First-principles data

Calculations on In2AlPSb2 [I-4m2] with PBEsol (remark: without LO-TO splitting) yield a top optical phonon of 326 cm⁻¹. Calculations on Al1 As2 B1 [No. 160] with PBEsol (remark: without LO-TO splitting) yield a top optical phonon of 633 cm⁻¹. Calculations on galena (PbS) [Fm-3m] (+3.6% biaxial strain in the (001) plane) with PBEsol (remark: without LO-TO splitting) yield a top optical phonon of 75 cm⁻¹. Experimentally, unstrained PbS (Fm-3m) has a highest zone-centre phonon of 65 cm⁻¹ (at 300 K). With PBE, we obtain for Rb2PtC2 [P-3m1] (remark: without LO-TO splitting) a top optical phonon of 1784 cm⁻¹. In experiments on it, the highest zone-centre phonon is 1833 cm⁻¹ (powder, Raman). Calculations on O4 Sc1 Ta1 [No. 119] with MACE-MPA-0 (machine-learned potential) (remark: without LO-TO splitting) yield a top optical phonon of 643 cm⁻¹. Calculations on Al2 Rh1 Ti1 [No. 187] with PET-MAD-S 1.6 (machine-learned potential) (remark: without LO-TO splitting) yield a top optical phonon of 350 cm⁻¹. With PBEsol, we obtain for Al1 As3 Ga2 [No. 156] (remark: without LO-TO splitting) a top optical phonon of 364 cm⁻¹. Calculations on CaF2-type NiSi2 (at 6 GPa) with PBE (remark: without LO-TO splitting) yield a top optical phonon of 341 cm⁻¹. Calculations on C4 Si3 Ta1 [No. 156] with PBEsol (remark: without LO-TO splitting) yield a top optical phonon of 836 cm⁻¹. Calculations on Ga1 N2 Y1 [No. 115] with PET-OMAD-S (machine-learned potential) (remark: without LO-TO splitting) yield a top optical phonon of 589 cm⁻¹. With PET-OMat-S (machine-learned potential), we obtain for Mo2 Nb1 W1 [No. 65] (remark: without LO-TO splitting) a top optical phonon of 244 cm⁻¹. Calculations on Al3 Ni1 Pt1 Rh1 [No. 99] with PBEsol (remark: without LO-TO splitting) yield a top optical phonon of 374 cm⁻¹. With SevenNet-l3i5 (machine-learned potential), we obtain for C1 Cd1 S3 [No. 167] (remark: without LO-TO splitting) a top optical phonon of 782 cm⁻¹. Calculations on antifluorite Li2S [Fm-3m] (+3% shear strain between [110] and [001]) with PBE (remark: without LO-TO splitting) yield a top optical phonon of 378 cm⁻¹. In the lab, unstrained Li2S (Fm-3m) shows a highest zone-centre phonon of 373 cm⁻¹ (powder, Raman spectroscopy). With AM05, we obtain for rock-salt TiC [Fm-3m] (at 6 GPa) (remark: without LO-TO splitting) a top optical phonon of 568 cm⁻¹. With PBEsol, we obtain for alpha-Sn [Fd-3m] (at 2 GPa) (remark: without LO-TO splitting) a top optical phonon of 194 cm⁻¹. Experiment gives Sn (alpha-Sn, diamond structure, Fd-3m) a highest zone-centre phonon of 197 cm⁻¹ (film, Raman spectroscopy). With PBE, we obtain for Cd2 S3 Zn1 [No. 119] (remark: without LO-TO splitting) a top optical phonon of 292 cm⁻¹. With PBEsol, we obtain for B1 LiF (remark: without LO-TO splitting) a top optical phonon of 310 cm⁻¹. In experiments on it, the highest zone-centre phonon is 305.2 cm⁻¹. With PBEsol, we obtain for CuPt-ordered InP0.5As0.5 (remark: without LO-TO splitting) a top optical phonon of 301 cm⁻¹. With PET-OMAD-S (machine-learned potential), we obtain for ordered In0.25Al0.75As [No. 215] (remark: without LO-TO splitting) a top optical phonon of 351 cm⁻¹. With PET-OMAD-S (machine-learned potential), we obtain for ordered HgS0.5Se0.5 [No. 156] (remark: without LO-TO splitting) a top optical phonon of 242 cm⁻¹. With PBEsol, we obtain for zinc blende CdTe (remark: without LO-TO splitting) a top optical phonon of 142 cm⁻¹. Experiment gives it a highest zone-centre phonon of 141 cm⁻¹ (Raman scattering). With PBEsol, we obtain for 2H delafossite AgCoO2 (remark: without LO-TO splitting) a top optical phonon of 647 cm⁻¹. With PBEsol, we obtain for In3AlN4 [P3m1] (remark: without LO-TO splitting) a top optical phonon of 732 cm⁻¹. With PBEsol, we obtain for defect chalcopyrite HgGa2Te4 [I-4] (remark: without LO-TO splitting) a top optical phonon of 216 cm⁻¹. With PBEsol, we obtain for As2 Ca1 Zn2 [No. 164] (remark: without LO-TO splitting) a top optical phonon of 215 cm⁻¹. With PBEsol, we obtain for zinc-blende GaSb [F-43m] (at 3 GPa) (remark: without LO-TO splitting) a top optical phonon of 237 cm⁻¹. Experiment gives GaSb (zinc blende, F-43m) at ambient pressure a highest zone-centre phonon of 225.6 cm⁻¹ (Raman scattering). Calculations on Al1 C1 Mo1 Ti1 [No. 186] with PBEsol (remark: without LO-TO splitting) yield a top optical phonon of 692 cm⁻¹. With PET-OMAD-S (machine-learned potential), we obtain for Ir1 La1 Si3 [No. 107] (remark: without LO-TO splitting) a top optical phonon of 383 cm⁻¹. With PBEsol, we obtain for C1 Hf2 Ru1 [No. 194] (remark: without LO-TO splitting) a top optical phonon of 545 cm⁻¹. With PET-OMAD-S (machine-learned potential), we obtain for wurtzite ZnS [No. 186] (remark: without LO-TO splitting) a top optical phonon of 337 cm⁻¹. Measurements on ZnS (F-43m) find a highest zone-centre phonon of 277 cm⁻¹ (Raman scattering at room temperature). Calculations on C15 LaIr2 with PET-OMAD-S (machine-learned potential) (remark: without LO-TO splitting) yield a top optical phonon of 183 cm⁻¹.